First-principles data

intermetallic Fe₂CuGa₃ (P4/mmm)
functional: r2SCAN meta-GGA
net spin moment: 0.64 μ_B/atom

calcium ruthenium rhodium carbide (CaRuRhC₂) (I-4m2), Ag_Ru, 1-in-5 replacement
functional: HSE06 hybrid DFT
density of states within about 0.4 eV of the Fermi energy: 0.208 states/eV per atom

RhCo2Ni3Al6 (P4mm), Ge substituting for Al (site 4 of 6), 1 in 24
functional: DFT (PBEsol)
lattice parameter a: 2.862 Å
cell length c: 17.35 Å
avg. dopant–NN distance (8 neighbors): 2.465 Å
change in cell volume per atom: 0.083 %

Cu₂Al₄AsPSe₄ (C222)
functional: HSE06 hybrid DFT
remark: doubtful: it includes the strain energy of another functional's geometry
alloy formation enthalpy from the I-4m2 parent compounds CuAl₂AsSe₂ and CuAl₂PSe₂: 0.489 meV atom⁻¹

intermetallic AuAg₄, (10-11) surface slab, approx. thickness: 10 Å, orientation: {733} (parent cubic basis), substitution: Li for outermost Ag
functional: DFT (PBEsol)
average nearest-neighbour interatomic distance: 2.768 Å
thickness t measured between outermost atomic centres: 8.925 Å
first-neighbor distance from a substitutional site to the film's host atoms: 2.642 Å

zirconium tantalum cobalt silicide (ZrTaCoSi₂) (I-4m2)
functional: PET-OMat-S (machine-learned potential)
heat of formation: -0.48 eV/atom

platinum zinc silicide (Pt₂ZnSi₂) (C2/m), Ge_Si, 8.33% Ge doping
functional: HISS
density of states within about 0.4 eV of the Fermi energy: 0.198 states/eV per atom

zirconium niobium telluride (ZrNbTe₄) (P-3m1), V_Zr[0], supercell of 24 atoms
functional: HSE06+D3(BJ)
density of states within about 0.4 eV of the Fermi energy: 0.550 states/eV per atom

cadmium zinc telluride (CdZn₂Te₃) (Imm2), (0 1 0)-oriented surface, 19.7 Å thick film
functional: vdW-DF2
ionization energy: 5.44 eV

barium yttrium oxide (Ba₂Y₂O₅) (C2/m), (0 1 0)-oriented surface, 6.4 Å thick film
functional: DFT (PBEsol)
EA: 1.22 eV

Sc9ZrAl2 (P4/mmm), Sn substituting for Al, 1 in 4
functional: HSE06 hybrid DFT
substitution energy: -0.82 eV

cadmium zinc sulfide (Cd₃Zn₂S₅) (C2), (1 0 0)-oriented surface, 4.5 Å thick film
functional: r2SCAN+D4
ionization energy: 6.39 eV

silver zinc gallium sulfide (AgZnGaS₃) (Cm), (0 1 0)-oriented surface, 3.8 Å thick film
functional: DFT-LDA
ionization energy: 5.97 eV

yttrium scandium indium nitride (YSc₆InN₈) (C2/m), V_N[0] (next to 5 Sc and 1 Y), 32-atom cell, chemical potentials of the pure elements
functional: r2SCAN meta-GGA
formation energy E_f: 4.09 eV

rhodium silver selenide (Rh₂AgSe₄) (I4₁/amd), Rhᵢ[0], supercell of 28 atoms
functional: r2SCAN+rVV10
density of states within about 0.4 eV of the Fermi energy: 0.370 states/eV per atom

NbNi4 (Imma), (001) surface, 18.3 Å film
functional: r2SCAN meta-GGA
specific surface energy: 2.46 J/m^2

Ca₂LaInSe₂S₂ (P2/m)
functional: MS1
heat of formation: -1.75 eV/atom

intermetallic Pt₂CuGa (P4/mmm), Au_Pt, 12.5% Au doping
functional: r2SCAN meta-GGA
density of states within about 0.4 eV of the Fermi energy: 0.202 states/eV per atom

intermetallic La₂PdGa (P4/mmm)
functional: HSE06 hybrid DFT
remark: doubtful
density of states within about 0.2 eV of the Fermi energy: 0.465 states/eV per atom

Si7C3Ge4 (P1), Sn substituting for Si (site 6 of 7), 1 in 14
functional: DFT (PBEsol)
substitution energy: 0.58 eV

rhombohedral bismuth iron oxide (R3c)
functional: DFT-LDA
largest atomic spin magnetic moment: 3.505 μ_B
observed: ordered moment = 3.8 μB (for Fe, approximate)

intermetallic MgAg₂Sn (P4/mmm), Pb_Sn, 1-in-8 replacement
functional: r2SCAN meta-GGA
substitution energy: 0.24 eV

Co5GeSi4 (P4/m), (110) surface, 13.6 Å film
functional: HSE06 hybrid DFT
remark: doubtful: it includes the strain energy of another functional's geometry
specific surface energy: 0.80 J/m^2

Sb₄SeTe₅ (R3m), P_Se, 1-in-4 replacement
functional: SevenNet-0+D3(BJ) (machine-learned potential)
substitution energy: 0.86 eV

intermetallic Ti₃Mo₂Ni (P4/mmm), V_Ti[0] (8-fold site), supercell of 24 atoms
functional: DFT (PBEsol)
density of states within about 0.4 eV of the Fermi energy: 1.116 states/eV per atom

Sr2YTaO6 (I4/m)
functional: DD-r2SCANH
calculated bandgap: 6.32 eV
observed: Sr2YTaO6 (P21/c): optical gap = 4.7 eV (at room temperature, from the onset of optical absorption)

In2AlSb3 (Cmc21), Zn substituting for Al, 1 in 4
functional: vdW-DF2
remark: doubtful: it includes the strain energy of another functional's geometry
substitution energy: 0.22 eV

TiSe, (11-20) film, about 8 Å thick, with Te for the outermost Se
functional: rev-vdW-DF2
density of states within about 0.2 eV of the Fermi energy: 0.900 states/eV per atom

barium indium lead phosphide (Ba₂InPbP) (P2₁/m), (0 1 0)-oriented surface, 7.1 Å thick film
functional: DFT (PBEsol)
density of states within about 0.2 eV of the Fermi energy: 0.812 states/eV per atom

divanadium nitride (P4₂/mnm)
functional: r2SCAN meta-GGA
density of states within about 0.4 eV of the Fermi energy: 0.810 states/eV per atom

CuIn₂PSe₂ (I-4m2), (1 0 0)-oriented surface, 8.2 Å thick film
functional: DFT-LDA
EA: 4.71 eV

Sr₂AsCl (R-3m), (11-20)-oriented surface, 11.1 Å thick film
functional: HSE06 hybrid DFT
calculated bandgap: 1.33 eV